Simulation summary

| Compound | Symmetry | Case | Functional | Remark | Result | measured |
|---|---|---|---|---|---|---|
| La2GeBr2 | R-3m, No. 166 | lattice fixed to that of La2GeI2 | r²SCAN+D3(BJ) | - | ⟨d_NN⟩ 3.101 angstrom; ⟨d_NN⟩ (Br site, 3-fold coordination) 3.120 angstrom | - |
| Al8P3As5 | P2, No. 3 | - | GFN1-xTB (tight binding) | - | G_H 32.33 GPa; Hill Young's modulus E_H 83.81 GPa; Voigt-Reuss-Hill Poisson ratio ν_VRH 0.296; Vickers hardness (empirical model) 4.881 GPa; longitudinal sound speed in the polycrystalline material 5.817 km s⁻¹; polycrystalline transverse sound velocity 3.129 km s⁻¹ | - |
| LaLuO3 | P3m1, No. 156 | (0001) biaxial strain, ε = -1.6% | GW (G0W0@PBE) | doubtful: the result may have an error that comes from the set-up or the analysis | theoretical lowest direct bandgap 4.944 eV | unstrained LaLuO3 (perovskite, Pnma): optical gap = 5.6 eV |
| cubic HfO2 | Fm-3m, No. 225 | - | LDA (VWN) | - | theoretical band gap 3.63 eV | HfO2 (phase not stated): band gap = 5.8 eV (approximate) |
| SiGeO4 | Cmmm, No. 65 | - | PBE | - | average volume per atom 8.9 Å^3/atom | - |
| orthorhombic NiGe | Pnma | - | PBEsol | - | average volume per atom 13.2 Å^3/atom | volume = 13.40 Å³/atom (diffraction) |
| V3CN2 | R32 | on the lattice of Nb3CN2 | r2SCAN | - | electronic density of states near the Fermi level (within about 0.2 eV) 0.811 states/eV per atom | - |
| SrAl2Si2 | P-3m1, No. 164 | - | PBEsol | - | lowest optical-branch frequency at the BZ center (negative for an imaginary mode) 107.2 cm^-1 | - |
| CuZr | Cm | - | PBE | - | average volume per atom 17.6 Å^3/atom | - |
| Ruddlesden-Popper Sr2TiO4 | I4/mmm | - | PBEsol | - | theoretical band gap 1.97 eV | band gap = 3.46 eV (K2MgF4-type layered perovskite, powder, diffuse reflectance spectroscopy) |
| WMoS2Se2 | P-6m2 | -1.5% biaxial strain in the (0001) plane | LDA | - | energy difference ΔE with respect to the unstrained lattice 7.611 meV atom⁻¹; average in-plane stress (tensile positive) -4.353 GPa | - |
| Hf3Ru3As2P | P-6, No. 174 | (11-20) biaxial strain, ε = +1.5% | PBEsol | - | unit cell dimension c 3.922 angstrom; density ρ 11.93 g/cc; ⟨d_NN⟩ 2.536 angstrom; minimum first-shell coordination distance d_min of Hf 2.702 angstrom; distance from Hf to its farthest first-shell neighbor 3.497 angstrom; ε_⊥ (normal to the (11-20) plane) -1.245 % | - |